{"compound": "Mg2CdS2Se", "space_group": "No. 36", "method": "SCAN", "strong optical absorption onset E_onset at 10 μm⁻¹ [eV]": 3.972, "reflectance at 589 nm [%]": 15.42, "refractive index at 589 nm": 2.293, "extinction coefficient k at 589 nm": 0.000, "refractive index at 193 nm": 2.432, "extinction coefficient k at 193 nm": 1.392}
{"compound": "Zr2Ta2WC5", "space_group": "C2/m", "system": "(100) surface, 4.6 Å film", "method": "DFT-r2SCAN", "surface formation energy [J m-2]": 3.65}
{"compound": "MnNi2", "space_group": "I41/amd", "method": "MACE-MPA-0 (machine-learned potential)", "elastic constant C44 [GPa]": 117.0, "νH": 0.271, "vL (polycrystal) [km/s]": 5.825, "polycrystalline transverse sound velocity [km/s]": 3.265, "elastic-constant Debye temperature TD [K]": 476.3}
{"compound": "LiNbO3-type ZnGeO3", "space_group": "No. 161", "system": "Si_Ge, sublattice concentration 1/8", "method": "DFT-HSE06", "calculated widest DOS gap near the Fermi level EF [eV]": 3.893, "calculated energy gap between occupied and unoccupied states [eV]": 3.893}
{"compound": "La5YP2S4", "space_group": "No. 1", "method": "DFT-r2SCAN", "volume per atom [Å3/atom]": 25.5}
{"compound": "beta-Po", "method": "DFT-r2SCAN", "remark": "doubtful", "volume per atom [Å3/atom]": 37.1, "measured": "volume 36.61 Å³/atom (diffraction)"}
{"compound": "ZrPdSi", "space_group": "No. 189", "system": "(10-10) surface plane, 11.4-Å-thick slab", "method": "DFT-HSE06", "work function Φ [eV]": 3.16}
{"compound": "In3Ga2Al3N8", "space_group": "No. 35", "system": "neutral H_i, relative to the pure elements, supercell of 32 atoms", "method": "DFT-r2SCAN", "formation enthalpy [eV]": 1.85}
{"compound": "LaPtSbO6", "space_group": "P312", "system": "neutral Pt vacancy, 54-atom cell", "method": "vdW-DF", "total magnetic moment per cell [μ_B]": 1.994, "largest atomic spin magnetic moment [μ_B]": 0.348}
{"compound": "Sr2BeP2", "space_group": "No. 36", "system": "(100) surface plane, 3.9-Å-thick slab", "method": "DFT-r2SCAN", "ionisation energy [eV]": 4.29}
{"compound": "TiNb2Ge6", "space_group": "No. 21", "system": "Sb_Ge (next to 5 Ge, 2 Nb and 3 Ti), sublattice concentration 1/24", "method": "HISS", "density of electronic states g(E) within roughly 0.4 eV on either side of the Fermi level [states/eV per atom]": 0.255}
{"compound": "Heusler Co2FeSi", "system": "In_Co, sublattice concentration 1/16", "method": "PBEsol+DMFT", "largest paramagnetic-state d-shell local moment at long times [μ_B]": 2.435, "largest unscreened (instantaneous) d-shell local moment [μ_B]": 2.659}